Er2(SeO3)3 (P-1): theory against experiment

### Volume
| source | value | notes |
|---|---|---|
| measured | 14.99 Å³/atom | diffraction |
| DFT-r2SCAN | 14.88 Å³/atom | calculated |